Q: What does rev-vdW-DF2 give for the rock-salt LaSe(110) surface (8.5 Å film)?
A: The density of states within about 0.2 eV of the Fermi energy is 0.790 states/eV per atom.

Task: estimate the PBE result for a sheet of Hf2Sn2Te3SSe4 (remark: doubtful).
Answer: E_vac − EF 5.5 eV

Q: What does PBEsol give for a (100) slab of cesium palladium iodide Cs2PdI6 [I4/mmm] (13.8 Å film)?
A: The ionization potential (IP) is 5.8 eV.

Q: What does PBE give for intermetallic NiAgCu4 [Cm]?
A: The calculated band gap is 0.0 eV.

Q: What does PBE give for the neutral Hf vacancy (V_Hf) (site 1 of 2) in hafnium zirconium carbide Hf2Zr2C3 [R3m] (28-atom cell, from the pure elements) (remark: doubtful: it includes the strain energy of another functional's geometry)?
A: The energy of formation is 7.8 eV.

Task: estimate the HSE06@PBE result for a two-dimensional crystal of InGaSSe [P3m1] (2 layers).
Answer: calculated lowest direct bandgap 2.095 eV

Q: What does PBEsol give for a (11-20) slab of indium gallium phosphide InGaP2 [R-3m] (3.7 Å film)?
A: The average nearest-neighbor distance ⟨dNN⟩ is 2.376 Å, the film thickness (nucleus to nucleus) is 2.114 Å and the shortest nearest-neighbor distance is 2.324 Å.

Q: What does PET-OMat-S (machine-learned potential) give for intermetallic CoAuAgGa [P4mm]?
A: The C44 is 44.19 GPa, the Voigt-Reuss-Hill Poisson ratio ν_VRH is 0.385, the longitudinal sound velocity vl (polycrystalline) is 3.575 km/s, the polycrystalline transverse sound velocity is 1.546 km/s and the ΘD (elastic) is 209.7 K.

Task: estimate the PBE result for the rock-salt InN(001) surface [Fm-3m] (14.1 Å film).
Answer: density of states within about 0.2 eV of the Fermi energy 0.073 states/eV per atom

Task: estimate the MS2 result for a (110) slab of coloradoite (HgTe) (13.8 Å film).
Answer: calculated band gap 0.4 eV
Experiment gives bulk HgTe (F-43m) a band gap of 0 eV (a semimetal, at an unstated temperature).

Task: estimate the LDA result for substitutional Bi on the Nb site (Bi_Nb) (site 3 of 3) in niobium molybdenum nitride Nb5MoN6 [P-6m2] (5% Bi).
Answer: density of states within about 0.4 eV of the Fermi energy 0.302 states/eV per atom

Task: estimate the LDA result for a two-dimensional crystal of chromium iron bromide CrFeBr6 [R3] (1 layer) (remark: not the ground state).
Answer: magnetization M 1.0 μB/atom

Task: estimate the PBE result for a (110) slab of diamond (C) (15.1 Å film, hydrogen-capped).
Answer: ionization potential (IP) 3.0 eV

Q: What does PET-OMat-S (machine-learned potential) give for substitutional Ga on the Ge site (Ga_Ge) (site 3 of 9) in tin germanide SnGe3 [P3m1] (1 in 27)?
A: The ΔE_sub is 0.1 eV.

Task: estimate the PBE result for Al2PSb [P3m1].
Answer: C44 28.10 GPa

Q: What does PBE give for a neutral Zn vacancy (site 2 of 2) in Zn2GaAl3O8 [Cm] (28-atom cell, from the pure elements) (remark: doubtful: it includes the strain energy of another functional's geometry)?
A: The energy of formation is 5.4 eV.